Simulation summary

DFT (PBE) gives orthorhombic CdTbCsSe₃ (space group No. 63) a unit-cell parameter a of 4.314 Å, a length of lattice vector b of 16.374 Å and a cell length c of 11.228 Å. In experiments on CdTbCsSe3 (Cmcm), a = 4.261, b = 15.832, c = 11.11 Å (153 K, diffraction, on the paper's own axes).